Al$_2$BaO$_6$Zr in R32, no. 155, at 12 GPa / r2SCAN meta-GGA / length of lattice vector a 5.253 angstrom / cell parameter along the c axis 12.82 angstrom / crystal density 6.155 g/cm³ / mean NN distance 1.961 angstrom / minimum first-shell distance around Al 1.841 angstrom / longest Al bond length in the first coordination shell 1.958 angstrom
Co$_3$NbTi$_2$ in Amm2, no. 38, at 2.5 GPa / DFT (PBEsol) / length of lattice vector a 4.238 angstrom / b-axis length 2.672 angstrom / cell parameter along the c axis 13.88 angstrom / crystal density 7.718 g/cm³ / mean NN distance 2.478 angstrom / minimum first-shell distance around Ti 2.400 angstrom
Mo$_5$Ni$_2$ in C2/m, no. 12 / r2SCAN meta-GGA / length of lattice vector a 12.45 angstrom / b-axis length 2.601 angstrom / cell parameter along the c axis 6.732 angstrom / crystal density 9.901 g/cm³ / mean NN distance 2.590 angstrom / cell angle beta (conventional cell) 113.2 °
Ge$_4$NiZr in P4/mmm, no. 123, +2% biaxial strain in the (001) plane / r2SCAN meta-GGA / length of lattice vector a 3.893 angstrom / cell parameter along the c axis 7.146 angstrom / crystal density 6.753 g/cm³ / mean NN distance 2.521 angstrom / minimum first-shell distance around Ge 2.457 angstrom / longest Ge bond length in the first coordination shell 2.998 angstrom
Al$_3$Ga$_2$O$_8$ in C2/m, no. 12, -1% uniaxial strain along [100] / r2SCAN meta-GGA / length of lattice vector a 9.649 angstrom / b-axis length 5.729 angstrom / cell parameter along the c axis 4.897 angstrom / crystal density 4.585 g/cm³ / mean NN distance 1.857 angstrom / minimum first-shell distance around Al 1.869 angstrom
B$_3$CHf$_4$ in Pm-3m, no. 221 / r2SCAN meta-GGA / length of lattice vector a 4.771 angstrom / crystal density 11.59 g/cm³ / mean NN distance 2.386 angstrom
Ba$_3$Bi$_4$Sc$_2$ in C2/m, no. 12, -1.5% biaxial strain in the (100) plane / r2SCAN meta-GGA / length of lattice vector a 15.89 angstrom / b-axis length 4.879 angstrom / cell parameter along the c axis 10.64 angstrom / crystal density 6.330 g/cm³ / mean NN distance 3.065 angstrom / minimum first-shell distance around Sc 2.788 angstrom
Ir$_4$MnV$_3$ in Cmmm, no. 65 / r2SCAN meta-GGA (remark: doubtful) / length of lattice vector a 7.154 angstrom / b-axis length 7.828 angstrom / cell parameter along the c axis 3.941 angstrom / crystal density 14.69 g/cm³ / mean NN distance 2.614 angstrom
ZrSeTe in I212121 / HSE06 hybrid DFT / length of lattice vector a 6.331 angstrom / b-axis length 6.471 angstrom / cell parameter along the c axis 11.36 angstrom / crystal density 4.251 g/cm³ / mean NN distance 2.603 angstrom / minimum first-shell distance around Se 2.529 angstrom
ordered Ga$_{0.25}$Al$_{0.75}$P in Pmm2, no. 25, +0.75% biaxial strain in the (100) plane / DFT (PBEsol) / length of lattice vector a 3.848 angstrom / b-axis length 7.789 angstrom / cell parameter along the c axis 5.497 angstrom / crystal density 2.767 g/cm³ / mean NN distance 2.370 angstrom / minimum first-shell distance around Ga 2.366 angstrom
CdMnSe$_2$ in Cm, no. 8, -1.6% biaxial strain in the (001) plane / r2SCAN meta-GGA / length of lattice vector a 7.207 angstrom / b-axis length 4.191 angstrom / cell parameter along the c axis 7.432 angstrom / crystal density 5.085 g/cm³ / mean NN distance 2.554 angstrom / minimum first-shell distance around Mn 2.530 angstrom
Al$_3$CuLiNiZr$_3$ in P-62c, no. 190 / r2SCAN meta-GGA / length of lattice vector a 6.537 angstrom / cell parameter along the c axis 8.051 angstrom / crystal density 5.393 g/cm³ / mean NN distance 2.568 angstrom / minimum first-shell distance around Cu 2.520 angstrom / longest Cu bond length in the first coordination shell 2.830 angstrom
CrRb$_3$Se$_4$ in I-43m, no. 217 / DFT (PBEsol) / length of lattice vector a 8.101 angstrom / crystal density 3.900 g/cm³ / mean NN distance 2.649 angstrom
Cu$_2$Lu$_3$MgRh$_3$ in Amm2, no. 38, +0.8% biaxial strain in the (001) plane / r2SCAN meta-GGA / length of lattice vector a 3.955 angstrom / b-axis length 11.92 angstrom / cell parameter along the c axis 6.880 angstrom / crystal density 10.09 g/cm³ / mean NN distance 2.664 angstrom / minimum first-shell distance around Rh 2.575 angstrom
BaSrMgGa2As4 in Cm / r2SCAN meta-GGA / length of lattice vector a 15.85 angstrom / b-axis length 4.037 angstrom / cell parameter along the c axis 7.436 angstrom / crystal density 5.078 g/cm³ / mean NN distance 2.668 angstrom / cell angle beta (conventional cell) 108.8 °
Pd2Au3CuIn3 in P-62m, at 5 GPa / r2SCAN meta-GGA / length of lattice vector a 7.688 angstrom / cell parameter along the c axis 2.959 angstrom / crystal density 13.29 g/cm³ / mean NN distance 2.726 angstrom / average distance from the Cu site to its 11 nearest neighbors 2.748 angstrom
Mg$_5$Pd$_4$Pt in P4/mmm, no. 123 / r2SCAN meta-GGA / length of lattice vector a 3.041 angstrom / cell parameter along the c axis 16.86 angstrom / crystal density 7.910 g/cm³ / mean NN distance 2.726 angstrom / minimum first-shell distance around Pd 2.725 angstrom / longest Pd bond length in the first coordination shell 3.375 angstrom
B2 InTe, at 3 GPa / r2SCAN meta-GGA / length of lattice vector a 3.784 angstrom / crystal density 7.429 g/cm³ / mean NN distance 3.277 angstrom / minimum first-shell distance around Te 3.277 angstrom / longest Te bond length in the first coordination shell 3.277 angstrom / relative volume change -5.918 %; vs lab value: InTe (I4/mcm) at ambient pressure: density 6.29 g/cm³ (298 K)
InMn$_5$ in Cmmm, no. 65, -2% uniaxial strain along [010] / DFT (PBEsol) / length of lattice vector a 3.861 angstrom / b-axis length 9.877 angstrom / cell parameter along the c axis 3.850 angstrom / crystal density 8.811 g/cm³ / mean NN distance 2.411 angstrom / minimum first-shell distance around Mn 2.279 angstrom
Fe$_2$Mn$_2$Pd$_3$ in Imm2, no. 44 / DFT (PBEsol) (remark: doubtful) / length of lattice vector a 2.640 angstrom / b-axis length 3.549 angstrom / cell parameter along the c axis 18.94 angstrom / crystal density 10.12 g/cm³ / mean NN distance 2.493 angstrom / minimum first-shell distance around Mn 2.374 angstrom
AlO$_3$Ti in R-3, no. 148, +0.5% biaxial strain in the (0001) plane / r2SCAN meta-GGA / length of lattice vector a 4.922 angstrom / cell parameter along the c axis 13.72 angstrom / crystal density 4.251 g/cm³ / mean NN distance 1.891 angstrom / minimum first-shell distance around Al 1.859 angstrom / longest Al bond length in the first coordination shell 1.981 angstrom
Co$_3$F$_6$O$_6$V$_4$ in C2, no. 5 / PBE+U / length of lattice vector a 10.69 angstrom / b-axis length 7.795 angstrom / cell parameter along the c axis 8.021 angstrom / cell angle beta (conventional cell) 128.4 °
TeS in P1 / DFT (PBEsol) / length of lattice vector a 4.059 angstrom / b-axis length 4.194 angstrom / cell parameter along the c axis 10.46 angstrom / crystal density 5.059 g/cm³ / mean NN distance 2.379 angstrom / minimum Te–neighbor distance d$_{min}$ 2.506 angstrom
Ge$_5$NbSiTi$_2$ in C2, no. 5 / r2SCAN meta-GGA / length of lattice vector a 4.904 angstrom / b-axis length 8.472 angstrom / cell parameter along the c axis 6.759 angstrom / crystal density 6.858 g/cm³ / mean NN distance 2.642 angstrom / cell angle beta (conventional cell) 90.05 °
ordered SnS$_{0.5}$Se$_{0.5}$Te in P2, no. 3 / DFT (PBEsol) / length of lattice vector a 4.743 angstrom / b-axis length 6.300 angstrom / cell parameter along the c axis 12.23 angstrom / crystal density 5.490 g/cm³ / mean NN distance 2.622 angstrom / cell angle beta (conventional cell) 92.25 °
Ta4Os2NiPdSn4 in I-4, -1.5% biaxial strain in the (001) plane / HSE06 hybrid DFT / length of lattice vector a 6.047 angstrom / cell parameter along the c axis 12.45 angstrom / crystal density 12.73 g/cm³ / mean NN distance 2.599 angstrom / minimum first-shell distance around Pd 2.653 angstrom / longest Pd bond length in the first coordination shell 2.690 angstrom
Ag$_3$Au$_8$ in C2/m, no. 12, -1.5% biaxial strain in the (001) plane / r2SCAN meta-GGA / length of lattice vector a 9.101 angstrom / b-axis length 4.037 angstrom / cell parameter along the c axis 10.74 angstrom / crystal density 16.54 g/cm³ / mean NN distance 2.873 angstrom / minimum first-shell distance around Ag 2.870 angstrom
B19 WIr in Pmma, -1.2% uniaxial strain along [001] / r2SCAN meta-GGA / length of lattice vector a 4.468 angstrom / b-axis length 2.775 angstrom / cell parameter along the c axis 4.769 angstrom / crystal density 21.12 g/cm³ / mean NN distance 2.725 angstrom / minimum first-shell distance around Ir 2.725 angstrom; vs lab value: WIr (Pmma): a = 4.452, b = 2.76, c = 4.811 Å (diffraction, on the paper's own axes)
Al$_5$NbTi$_6$ in P2/m, no. 10, at 8 GPa / r2SCAN meta-GGA / length of lattice vector a 4.651 angstrom / b-axis length 5.836 angstrom / cell parameter along the c axis 6.863 angstrom / crystal density 4.625 g/cm³ / mean NN distance 2.725 angstrom / minimum first-shell distance around Nb 2.740 angstrom
C$_8$H$_{20}$Cu$_2$I$_2$N$_4$S$_4$ in P-1, no. 2, -0.75% biaxial strain in the (010) plane / HSE06+D3 / length of lattice vector a 7.372 angstrom / b-axis length 8.117 angstrom / cell parameter along the c axis 9.305 angstrom / crystal density 2.291 g/cm³ / mean NN distance 1.284 angstrom / minimum first-shell distance around N 1.008 angstrom; vs lab value: C8H20Cu2I2N4S4 (P-1): a = 7.429, b = 8.076, c = 9.614 Å (single crystal, 296 K, single-crystal X-ray diffraction, on the paper's own axes)
NiO$_3$Se in Pnma, no. 62, -3% biaxial strain in the (001) plane / HSE06 hybrid DFT (remark: not the ground state) / length of lattice vector a 5.725 angstrom / b-axis length 7.318 angstrom / cell parameter along the c axis 5.064 angstrom / crystal density 5.813 g/cm³ / mean NN distance 1.779 angstrom / minimum first-shell distance around O 1.712 angstrom
CrPt5P in P4/mmm, spins parallel / DFT (PBEsol) / length of lattice vector a 3.889 angstrom / cell parameter along the c axis 6.836 angstrom / crystal density 17.00 g/cm³ / mean NN distance 2.516 angstrom